C6H4HgN4S2 (C2/c): calculated and measured properties

Volume: calculated: r2SCAN+rVV10 13.24 Å³/atom | expt.: 13.80 Å³/atom (100 K, diffraction)